Computed values

| Crystal | Space group | System | measured | Method | Remark | Result |
|---|---|---|---|---|---|---|
| ZrSrSbPO8 | Cm, No. 8 | - | - | hybrid DFT (HSE06) | - | volume per atom 15 A^3/atom |
| SbMnSe5 | P2_1/m, No. 11 | - | - | r2SCAN+rVV10 | - | mass per unit volume 5.477 g/cc; nearest-neighbor distance averaged over all atoms 2.498 Å; length of lattice vector a 9.317 Å; lattice constant b 3.710 Å; c-axis lattice parameter 10.60 Å; conventional-cell β 109.0 degrees |
| W6Ta2Ti | P-31m, No. 162 | - | - | EAM (force field) | - | shear modulus (VRH average) 113.5 GPa; isotropic Young's modulus in the Voigt–Reuss–Hill (VRH) scheme 294.3 GPa; stiffness matrix element C11 405.5 GPa; stiffness matrix element C12 165.6 GPa; stiffness matrix element C13 153.9 GPa; stiffness matrix element C33 416.8 GPa |
| Ni4Al3 | I4/mmm, No. 139 | - | - | AM05 | doubtful: it includes the strain energy of another functional's geometry | ΔE_f -0.4 eV/atom |
| Cu2GdO4 | I4_1/a, No. 88 | - | - | HISS | - | calculated VBM–CBM gap 0.0 eV |
| Kr | Fm-3m, No. 225 | under 4 GPa pressure | - | rVV10 | - | volume per atom 32 A^3/atom |
| Sr2BaO3 | C2/c, No. 15 | - | - | DFT (PBEsol) | - | polycrystalline P-wave velocity 5.253 km s⁻¹; shear sound speed (polycrystalline) 2.993 km s⁻¹; Debye characteristic temperature from elastic data 377.3 K |
| IrCr3 | Pm-3n, No. 223 | - | volume = 12.71 Å³/atom (diffraction) | DFT (LDA) | - | volume per atom 12 A^3/atom |